Simulation summary

MACE-MPA-0 (machine-learned potential) run on TiSiO4 (P2) finished: bulk modulus = 20 GPa
AM05 run on n = 2 Ruddlesden–Popper Sr3Ti2O7, biaxially strained by +2% in the (001) plane, cell otherwise fixed finished: calculated band gap = 1.71 eV [experiment: unstrained Sr3Ti2O7 (layered perovskite, I4/mmm): band gap = 3.2 eV]
r2SCAN+D3(BJ) run on Cu6AlGa (Pmm2), pressurized to 10 GPa finished: density of states within about 0.2 eV of the Fermi level = 0.281 states/eV per atom
GGA-PBEsol run on Co3Al4 (C2/m) finished: density of states within about 0.2 eV of the Fermi level = 0.891 states/eV per atom
LAK run on CaBSnN (P4/nmm) finished: density of states within about 0.2 eV of the Fermi level = 0.196 states/eV per atom
PET-OMat-S (machine-learned potential) run on Ca3TaO4 (Pm-3m) finished: volume = 13.0 Å³ per atom
r2SCAN+D4 run on Mg2ZnO3 (P-3m1), -0.8% [0001] uniaxial strain (remark: without LO-TO splitting) finished: top optical phonon = 643 cm⁻¹
PBE+D3(BJ) run on Zr2S3Se (P-3m1) finished: volume = 22.4 Å³ per atom
GGA-PBEsol run on ZrSe2 (Pca21) finished: density = 6.150 g/cm³, mean distance to the nearest neighbour = 2.631 Å, lattice constant a = 6.669 Å, lattice constant b = 6.330 Å, lattice constant c = 6.375 Å, mean distance from the Se site to its first shell of neighbours = 2.734 Å [experiment: ZrSe2 (P-3m1): density = 5.47 g/cm³]
r²SCAN run on ZrGeSi2O8 (P3) finished: lattice constant a = 5.278 Å, lattice constant c = 9.294 Å, density = 2.577 g/cm³, mean distance to the nearest neighbour = 1.653 Å, shortest distance from Zr to its first shell of neighbours = 1.949 Å, longest distance from Zr to its first shell of neighbours = 1.963 Å
GGA-PBE run on YTaO4 (P-4m2) finished: calculated smallest direct gap = 2.854 eV [experiment: YTaO4 (C2/c): optical gap = 5.0 eV (single crystal, absorption edge from Tauc plots of polarized transmittance)]
SCAN run on Hf2NbTi3C6 (C2/m), (001) biaxial strain, ε = -1.2% finished: calculated band gap = 0.00 eV
GGA-PBEsol run on TlAlSe2 (I4/mcm), (100) biaxial strain, ε = +1.5% finished: lattice constant c = 6.425 Å, density = 6.280 g/cm³, mean distance to the nearest neighbour = 2.627 Å, shortest distance from Se to its first shell of neighbours = 2.431 Å, longest distance from Se to its first shell of neighbours = 2.431 Å, strain normal to the (100) plane = -1.094 % [experiment: unstrained TlAlSe2 (I4/mcm): a = 8.131, c = 6.325 Å]
HSE03 run on Bi2STe2, 2D sheet (remark: doubtful) finished: electron affinity = 5.03 eV
GW (G0W0@PBE) run on orthorhombic perovskite BaTiO3, (001) biaxial strain, ε = -2.4% finished: calculated smallest direct gap = 3.916 eV [experiment: unstrained BaTiO3 (tetragonal, P4mm): smallest direct gap = 3.13 eV (single crystal, 298 K, from k^2 extrapolation, optical absorption edge)]
GGA-PBEsol run on MnNi4Co5 (P3m1), [1-100] axis strained by +3%, remaining dimensions unchanged finished: mean distance to the nearest neighbour = 2.432 Å, shortest distance from Co to its first shell of neighbours = 2.384 Å, longest distance from Co to its first shell of neighbours = 2.506 Å